Zr2GeSiO8 in Cmm2 was studied in PBEsol, where its cell volume per atom equals 10.6 Å³/atom.
Within PBEsol, Sr<sub>3</sub>ZrTi<sub>2</sub>O<sub>9</sub> in #164 is found to have a cell volume per atom of 12.5 Å³/atom.
Within MACE-MPA-0 (machine-learned potential), Ga4PAsSb2 in Cm (-3% biaxial strain in the (001) plane) is found to have a cell volume per atom of 24.9 Å³/atom.
hexagonal close-packed La (ε<sub>biax</sub> = -0.8% in the (0001) plane) was studied in PET-OMat-S (machine-learned potential), where its cell volume per atom equals 37.2 Å³/atom. Experimentally, unstrained La (Fm-3m) has a volume of 37.30 Å³/atom (diffraction).
NaMgHBr<sub>2</sub> in #47 (at p = 2 GPa) was studied in PBEsol, where its cell volume per atom equals 19.7 Å³/atom.
Within PET-OMat-S (machine-learned potential), hexagonal Mn<sub>5</sub>Si<sub>3</sub> in #193 is found to have a cell volume per atom of 11.7 Å³/atom. Experiment gives it a volume of 12.44 Å³/atom (diffraction).
BaCuO2 in Cmmm was studied in PBEsol, where its cell volume per atom equals 14.9 Å³/atom.
Within PBE, PtCoGeSi in #4 is found to have a cell volume per atom of 13.8 Å³/atom.
YInSc<sub>2</sub>O<sub>6</sub> in #155 was studied in PET-OMat-S (machine-learned potential), where its cell volume per atom equals 12.8 Å³/atom.
Within r2SCAN, ordered HgS<sub>0.6</sub>Te<sub>0.4</sub> in #160 is found to have a cell volume per atom of 29.7 Å³/atom.
Within PET-OMAD-S+D3(BJ) (machine-learned potential), AlSc<sub>2</sub>In<sub>2</sub>N<sub>5</sub> in #160 is found to have a cell volume per atom of 10.9 Å³/atom.
LuSr2VO6 in P4/mmm was studied in PBEsol, where its cell volume per atom equals 13.1 Å³/atom.
Within PET-MAD-S 1.6 (machine-learned potential), ZrGeTiSiO<sub>8</sub> in #119 (at p = 10 GPa) is found to have a cell volume per atom of 10.4 Å³/atom.
TaSi<sub>3</sub>C<sub>4</sub> in #8 was studied in PET-OMat-S (machine-learned potential), where its cell volume per atom equals 11.0 Å³/atom.
MoIr in P-6m2 was studied in PW91, where its cell volume per atom equals 15.1 Å³/atom. Experimentally, MoIr (Pmma) has a volume of 14.64 Å³/atom (diffraction).
Within PBE+D3, ordered InSe<sub>0.5</sub>S<sub>0.5</sub> in #186 is found to have a cell volume per atom of 28.3 Å³/atom.
HgIn in #166 (ε<sub>biax</sub> = +2.4% in the (0001) plane) was studied in PET-OMAD-S (machine-learned potential), where its cell volume per atom equals 25.0 Å³/atom. Experiment gives unstrained HgIn (R-3m) a volume of 24.12 Å³/atom (diffraction).
Within vdW-DF-cx, MgZn<sub>5</sub>O<sub>6</sub> in #8 (ε<sub>biax</sub> = +0.8% in the (001) plane) is found to have a cell volume per atom of 12.1 Å³/atom.
Sn<sub>2</sub>ZrTiO<sub>6</sub> in #38 (ε<sub>biax</sub> = +0.75% in the (001) plane) was studied in PBE, where its cell volume per atom equals 14.3 Å³/atom.
Within PET-OMat-S (machine-learned potential), Ni3Pd in P-3m1 is found to have a cell volume per atom of 12.1 Å³/atom.
WN<sub>2</sub> in #187 (under uniaxial strain of -1% in the [1-100] direction) was studied in optB88-vdW, where its cell volume per atom equals 9.6 Å³/atom. As measured, unstrained WN2 (R-3m) has a volume of 13.18 Å³/atom (diffraction).
AlB<sub>3</sub>As<sub>4</sub> in #44 (at p = 3 GPa) was studied in GFN1-xTB (tight binding), where its cell volume per atom equals 14.7 Å³/atom.
Within GFN1-xTB (tight binding), GaN is found to have a cell volume per atom of 13.0 Å³/atom. When it is measured, the volume is 11.52 Å³/atom (diffraction).
Within PET-OMat-S (machine-learned potential), Li<sub>2</sub>SrSnS<sub>4</sub> in #121 is found to have a cell volume per atom of 22.8 Å³/atom. Experiment gives it a volume of 21.94 Å³/atom (296 K, diffraction).